First-principles data

AlGa2PSb2 (space group No. 119) / DFT (LDA) / C13: 46.05 GPa / C33: 102.0 GPa / C44: 46.13 GPa / Hill-averaged Poisson ratio: 0.254 / Vickers hardness (empirical model): 5.681 GPa / polycrystalline longitudinal sound velocity: 4.846 km s⁻¹
Co2Al2Ge (space group No. 12) / DFT-r2SCAN / mean atomic volume: 13.2 Å3/atom
MgZrN2 (space group No. 141) / SG4 / theoretical min. direct gap: 0.480 eV
α-Li2O, -1.5% biaxial strain in the (110) plane / DFT-r2SCAN / mean atomic volume: 7.8 Å3/atom; vs experimental value: unstrained Li2O (Fm-3m): volume 8.26 Å³/atom (diffraction)
CaAc2O4 (space group No. 139) / N12 (remark: without LO-TO splitting) / highest Γ-point phonon frequency: 638 1/cm
Hf3TiC2N2 (space group No. 99) / DFT-PBEsol / C33: 585.5 GPa / C44: 178.5 GPa / Hill-averaged Poisson ratio: 0.198 / polycrystalline longitudinal sound velocity: 6.745 km s⁻¹ / polycrystalline shear wave velocity: 4.137 km s⁻¹ / Debye temperature ΘD from the average sound velocity: 604.5 K
Cu4Ni2Sn3Sb3 (space group No. 155) / optB86b-vdW / ΔEf: -0.11 eV per atom
GeTa3C3Sn (space group No. 38) / DFT-r2SCAN / density of states within about 0.2 eV of the Fermi energy: 0.357 states/eV per atom